First-principles data

LiGd2SiB3O10 in P-1 | an estimate of Ce³⁺'s light (r²SCAN+U ΔSCF and a learned potential's force constants, scaled to measurement) | estimated Ce³⁺ 5d→4f emission energy: 3.24 eV
NiAs-type zirconium monotelluride | r²SCAN+rVV10 | volume: 23.8 Å³/atom; vs experimental value: volume = 22.75 Å³/atom (diffraction)
Pd2Mo5N3 in P3m1, no spin | r2SCAN | theoretical band gap E_g: 0.00 eV
Sc₂AlN in C2/c | r2SCAN | ΔE_f: -1.24 eV per atom
LaTh₂NbO₈ in I4̄2m | r2SCAN | K_0: 129 GPa
ScIr3B in Pm-3m | PBEsol | shear modulus G: 135 GPa | Young's modulus: 344 GPa
Sr₃GeO in R3̄ | r2SCAN (remark: the magnetic order is undecided) | magnetic moment: 0.00 μ_B/atom
LaAcO3 in P3m1, (01-11) surface | r²SCAN+rVV10 | γ_surf: 0.91 J/m2
Cu6PtO8 in P-1 | r2SCAN | crystal density: 7.24 g/cc | energy above the lowest-energy combination of other phases: 48 meV atom⁻¹ | E_coh: 4.14 eV per atom
NaNbTe₂ in P6₃/mmc | r²SCAN+rVV10 | K_0: 53 GPa
silica in I4/mmm | r²SCAN, with faces that a learned potential relaxed and DFT didn't | E_f (5 nm NP, from slabs relaxed by MLIP, not DFT): -2.893 eV per atom
Fe₃Co₅NiGaSi₂ in Pmn2₁ | r2SCAN | volume: 11.2 Å³/atom
aluminum vanadate in P1̄ | r²SCAN+U | magnetic moment: 0.00 μ_B/atom
cobalt in Fm3̄m | r2SCAN | volume: 10.8 Å³/atom; vs experimental value: volume = 11.17 Å³/atom (diffraction)
Ca₂Rh₂Zn in Immm, neutral calcium-site vacancy (V_Ca) | r2SCAN | total magnetic moment change ΔM upon vacancy formation: 0.00 μ_B
Fr₂SrF₄ in Pbam | r²SCAN+rVV10 | ΔE_f: -3.40 eV per atom
Ni5Ge3 in C2/c | r2SCAN | crystal density: 8.77 g/cc | energy above the lowest-energy combination of other phases: -3 meV atom⁻¹ | E_coh: 4.63 eV per atom | DOS at E_F: 0.56 per eV per atom
α-lead(II) oxide in P4/nmm | vdW-DF-cx | ΔE_f: -1.14 eV per atom; vs experimental value: formation enthalpy = -219 kJ/mol (litharge (red), 298.15 K)
Ac₄Ti₃O₁₂(0001) slab in R3̄ | r2SCAN | E_vac − E_VBM: 5.06 eV
InGaI₄ in Pnna | r²SCAN+rVV10 | magnetic moment: 0.00 μ_B/atom
Sr9Ir5O24 in R-3c | r2SCAN | magnetic moment: 0.00 μ_B/atom
CuZn₂CoS₄(112) slab in I4̄2m | r2SCAN | γ_surf: 0.73 J/m2
corundum-type Ti2O3 in R-3c | HSEsol | ΔE_f: -3.15 eV per atom; vs experimental value: formation enthalpy = -1520.9 kJ/mol (β, 298 K)
BeB₂ON₂(100) slab in Cmc2₁ | r2SCAN | γ_surf: 1.05 J/m2
cadmium chloride in P3̄m1 | r²SCAN+rVV10 | CB to CB+1 separation ΔE at the CBM k-point: 2.68 eV | closest approach in energy of the top valence band to the next lower band around the VBM: 0.00 eV | smallest principal effective mass of holes: 1.97 m0 | hole effective mass in the heaviest direction: 2.56 m0 | absolute VBM offset between spin channels: 0.00 eV | splitting between the top two valence bands at the VBM: 0.00 eV
Ag₂BiF₅ in Pnma | HSE06 | ΔE_f: -1.76 eV per atom
Ta₉Nb₃In₅C₈(010) slab in Pmm2 | r2SCAN | r2SCAN molecular adsorption energy of H₂O: -0.29 eV
LaOs2Ge2 in I4/mmm | r2SCAN | volume: 18.9 Å³/atom
Zr₄Mn₃Fe₃Si₂(112̄3) slab in P6̄m2 | r2SCAN | γ_surf: 2.19 J/m2
NaPt₃AgB(0001) slab in P6/mmm | r2SCAN | work function: 3.74 eV
Fe₂RhO₃(BO₃) in Pm | r²SCAN+U | shear modulus G: 70 GPa | Young's modulus: 187 GPa
GdIn₁₇As₆Se₃₆ in P1 | r²SCAN+rVV10 | shear modulus G: 11 GPa | Young's modulus: 29 GPa